Ba2CoSi2O7 (P-421m): theory against experiment

Lattice constant a. Experiment gives 8.171 Å (293 K, diffraction). Calculations give 8.228 Å with DFT-r2SCAN, 8.234 Å with DFT-HSE06, 8.294 Å with PBE+U and 8.204 Å with DFT-PBEsol.

Volume. In the lab it is 14.85 Å³/atom (293 K, diffraction). Calculations give 15.65 Å³/atom with PBE+U, 15.71 Å³/atom with rigid-ion Morse (force field), 15 Å³/atom with DFT-PBEsol, 15.21 Å³/atom with r2SCANh, 15.77 Å³/atom with PET-OMat-S (machine-learned potential), 15.31 Å³/atom with DFT-HSE06, 15.31 Å³/atom with r2SCAN+U and 15.27 Å³/atom with DFT-r2SCAN.

Lattice constant c. Experiment gives 5.337 Å (293 K, diffraction). Calculations give 5.408 Å with DFT-PBEsol, 5.46 Å with PBE+U, 5.413 Å with DFT-r2SCAN and 5.419 Å with DFT-HSE06.